{"formula": "FeB-type YPt", "xc": "HSE06", "mean atomic volume [Å^3/atom]": 22.3}
{"formula": "hexagonal lanthanum tribromide", "sg": "P63/m", "observed": "volume = 30.98 Å³/atom (diffraction)", "xc": "PBEsol", "mean atomic volume [Å^3/atom]": 30.3}
{"formula": "EuIr2Si2", "sg": "I4/mmm", "observed": "volume = 16.78 Å³/atom (diffraction)", "xc": "r2SCANh", "mean atomic volume [Å^3/atom]": 17.1}
{"formula": "WAl4", "sg": "Cm", "xc": "AM05", "mean atomic volume [Å^3/atom]": 15.8}
{"formula": "B2 LuIr", "sg": "Pm-3m", "observed": "volume = 18.46 Å³/atom (diffraction)", "xc": "r2SCAN", "mean atomic volume [Å^3/atom]": 18.8}
{"formula": "rock-salt barium monoselenide", "sg": "Fm-3m", "observed": "volume = 35.94 Å³/atom (diffraction)", "xc": "r2SCAN", "mean atomic volume [Å^3/atom]": 37.1}
{"formula": "thenardite (Na2SO4)", "sg": "Fddd", "observed": "volume = 12.67 Å³/atom (diffraction)", "xc": "B3LYP", "mean atomic volume [Å^3/atom]": 12.9}
{"formula": "defect chalcopyrite cadmium indium telluride", "sg": "I-4", "observed": "volume = 34.10 Å³/atom (diffraction)", "xc": "revPBE", "mean atomic volume [Å^3/atom]": 39.1}
{"formula": "diamond-cubic Ge", "sg": "Fd-3m", "observed": "volume = 22.64 Å³/atom (298 K, diffraction)", "xc": "SCAN", "mean atomic volume [Å^3/atom]": 22.8}
{"formula": "AuTeI", "sg": "P21/c", "observed": "volume = 32.36 Å³/atom (diffraction)", "xc": "r2SCAN", "mean atomic volume [Å^3/atom]": 35.2}
{"formula": "B2 LaMg", "sg": "Pm-3m", "observed": "volume = 31.05 Å³/atom (diffraction)", "xc": "PET-MAD (a learned potential that was trained on r2SCAN), at its own relaxed structure and not DFT's", "mean atomic volume [Å^3/atom]": 31.6}
{"formula": "potassium orthotungstate", "sg": "C2/m", "observed": "volume = 18.36 Å³/atom (diffraction)", "xc": "r2SCANh", "mean atomic volume [Å^3/atom]": 18.2}
{"formula": "Nb3Se5Cl7", "sg": "P21/m", "observed": "volume = 24.81 Å³/atom (diffraction)", "xc": "BLYP", "remark": "it relaxed far from the starting structure", "mean atomic volume [Å^3/atom]": 74.7}
{"formula": "titanium(II) bromide", "sg": "P-3m1", "xc": "rVV10", "mean atomic volume [Å^3/atom]": 25.4}
{"formula": "rhodium triarsenide", "sg": "Im-3", "observed": "volume = 18.86 Å³/atom (diffraction)", "xc": "r2SCAN+rVV10", "mean atomic volume [Å^3/atom]": 19.0}
{"formula": "B2 ScCu", "observed": "volume = 17.26 Å³/atom (diffraction)", "xc": "HSE06+D3", "mean atomic volume [Å^3/atom]": 16.3}